First-principles data

antifluorite lithium oxide, -1% isotropic strain within the (111) plane / PBE+D3(BJ) / frequency of the lowest Γ-point optical mode (negative values denote imaginary frequencies): 478.6 1/cm
1T-tantalum diselenide / LDA / density of electronic states g(E) within roughly 0.2 eV on either side of the Fermi level: 0.517 states/eV per atom / mean Fermi velocity ⟨v_F⟩: 5.324 10⁵ m/s
β-copper(I) chloride / RPBE / K_0: 38 GPa; vs expt.: CuCl (F-43m): bulk modulus 38.1 GPa (powder, high-pressure neutron diffraction)
Zn₂Cr₃MnO₈ in C2/m / PBE+U / magnetization M: 0.07 μ_B/atom
HfTa₂Nb₂C₅ in Imm2, +2% isotropic strain within the (001) plane / PBE / average volume per atom: 11.8 Å3/atom
rock-salt gallium phosphide / revPBE (remark: doubtful: it includes the strain energy of another functional's geometry) / total energy per atom referenced to the zinc-blende (B3) structure: 433.1 meV atom⁻¹
MgCoO₃ in R3̄ / SevenNet-0 (machine-learned potential) / elastic stiffness constant C44: 40.77 GPa / ν_VRH: 0.330 / aggregate compressional wave velocity V_P: 6.346 km s⁻¹ / shear sound speed (polycrystalline): 3.196 km s⁻¹ / θ_D from elastic constants: 500.6 K
wurtzite CdSe in P63mc / PBE+D4 / average volume per atom: 28.7 Å3/atom; vs expt.: volume 28.05 Å³/atom (diffraction)
V₂HfCN₂ in P3m1 / MACE-MPA-0 (machine-learned potential) / formation energy per atom: -1.02 eV atom⁻¹
hexagonal-diamond Ge in P63/mmc, -0.5% uniaxial strain along [11-20] / Tersoff (force field) (remark: without LO-TO splitting) / ω_max(Γ): 333 1/cm; vs expt.: unstrained Ge (4-layer polytype, P63/mmc): highest zone-centre phonon 299 cm⁻¹ (powder, Raman)
CsAg₃Co₄F₁₂ in Amm2 / r²SCAN / magnetization M: 0.00 μ_B/atom
NbMoSe₄ in P6̄m2, -3.6% (0001) biaxial strain, out-of-plane dimension fixed / rev-vdW-DF2 / calculated bandgap: 0.00 eV
Mg₅In in R32 / LDA (remark: doubtful: it includes the strain energy of another functional's geometry) / formation energy per atom: -0.06 eV atom⁻¹
PbCdS₂ in Cm / PET-OMat-S (machine-learned potential) / average volume per atom: 23.9 Å3/atom
CdZn₂Te₃ in P3m1, uniaxially strained by +2% along [11̄00], zero transverse strain / PBE / frequency of the lowest Γ-point optical mode (negative values denote imaginary frequencies): 31.68 1/cm
Nb2AsP in Pc, -1.5% biaxial strain in the (001) plane / MACE-MPA-0 (machine-learned potential) / E(ε) − E(0): 8.940 meV atom⁻¹ / mean biaxial stress (tension positive): -5.949 GPa